* tetragonal GdNi2Sn2(103) surface (No. 129): r2SCAN meta-GGA work function Φ 4.16 eV
* tetragonal Sc2OsSi (No. 123), non-spin-polarized: r2SCAN+rVV10 ΔE_f -0.60 eV per atom
* zinc-blende GaSb: r2SCAN+rVV10 mean atomic volume 28.5 Å³ per atom
* monoclinic Ta3O6N(20-1) surface (No. 8): r2SCAN meta-GGA (remark: may be polar) E_surf 1.36 J m-2
* rhombohedral Mn3CoSi4(10-11) surface (No. 146): BEEF-vdW, on RPBE's structures O adsorption energy (BEEF-vdW) -0.66 eV, N adsorption energy (BEEF-vdW) -0.10 eV, difference in adsorption energies ΔE_ads(N) − ΔE_ads(O) at the BEEF-vdW level 0.56 eV
* alpha-PbO2-type MgH2: r2SCAN+rVV10 bulk modulus B 52 GPa [experiment: bulk modulus 44 GPa (295 K)]
* monoclinic SrLaPtAs2(001) surface (No. 12): the study of adsorption in HSE06+D4 (starting from r2SCAN's structures) hydrogen adsorption energy E_ads at the HSE06-D4 level 0.24 eV, sulfur adsorption energy E_ads at the HSE06-D4 level -1.561 eV, E_ads(H) − E_ads(S) (HSE06+D4) 1.80 eV
* tetragonal HfCoGe2 (No. 129): r2SCAN meta-GGA ΔE_f -0.43 eV per atom
* hexagonal Cr47C48S (No. 189): DFT (PBEsol) calculated energy band gap 0.00 eV
* LuBi3O6 (R-3): HSE06 hybrid DFT calculated E_g^dir 3.68 eV, calculated E_g^SOC 3.37 eV, volumetric mass density 8.68 g/cc, energy relative to competing phases 66 meV/atom
* hexagonal Gd2Mn3Cu9P7 (No. 174): r2SCAN meta-GGA ΔE_f -0.57 eV per atom
* rhombohedral Cr8SnMo7F48 (No. 148): r2SCAN+U (remark: the magnetic order is undecided) magnetic moment 0.06 μB/atom
* Bi4ZnO9 (P2/c): HSE06 hybrid DFT calculated energy band gap 2.60 eV
* triclinic In24CrSi11S36 (No. 1): HSE06 hybrid DFT calculated E_g^dir 1.30 eV
* tetragonal Tl5Te3 (No. 140): r2SCAN+rVV10 elongation of the Wulff shape 1, equilibrium crystal shape (ECS) flatness 1.06, Wulff area ratio A_{hkl}/A_total for the dominant form 33 %, weighted surface energy of the Wulff shape 0.37 J m-2, formation energy of a 5-nanometer particle -0.247 eV per atom, Wulff shape sphericity Ψ 0.97
* orthorhombic La2PdO4 (No. 64), neutral vacancy on the O sublattice: r2SCAN meta-GGA net moment change per monovacancy (ΔM_vac) 0.00 Bohr magnetons
* CdZn3Te4 (P-43m), (110) surface: r2SCAN+rVV10 semi-local DFT electron affinity (EA) 3.71 eV, semi-local DFT ionization potential (IP) 5.39 eV
* murdochite-type Mg6MnO8(210) surface: r2SCAN meta-GGA E_surf 1.86 J m-2
* Na2In2GeSe6 (Cc): G0W0 with spin-orbit coupling calculated energy band gap 2.91 eV [experiment: band gap 2.47 eV (powder, UV-vis-NIR diffuse reflectance)]
* hexagonal Zr2CBi (No. 194), face: (0 0 1), rich: C: r2SCAN meta-GGA γ_(001) (most stable termination, C-rich limit) 0.25 J m-2, work function Φ of the lowest-energy (001) surface termination at the C-rich limit 4.43 eV
* monoclinic CdC4N2H14Cl4(001) surface (No. 14): band alignment in G0W0 (on r2SCAN's bands) (remark: about 0.3 eV less on a face of like energy) IP (G0W0) 8.95 eV, G0W0 electron affinity of the most stable surface 2.84 eV
* tetragonal Th4PdAg (No. 97): r2SCAN+rVV10 volumetric mass density 11.79 g/cc, energy relative to competing phases 18 meV/atom, cohesive energy E_c 5.77 eV per atom, density of states at the Fermi level 1.00 per eV per atom
* tetragonal Y2Te5 (No. 129): r2SCAN meta-GGA volumetric mass density 6.25 g/cc, energy relative to competing phases 26 meV/atom, cohesive energy E_c 3.99 eV per atom, density of states at the Fermi level 0.16 per eV per atom
* CuCdIn4 (P4/mcc): r2SCAN+rVV10 bulk modulus B 60 GPa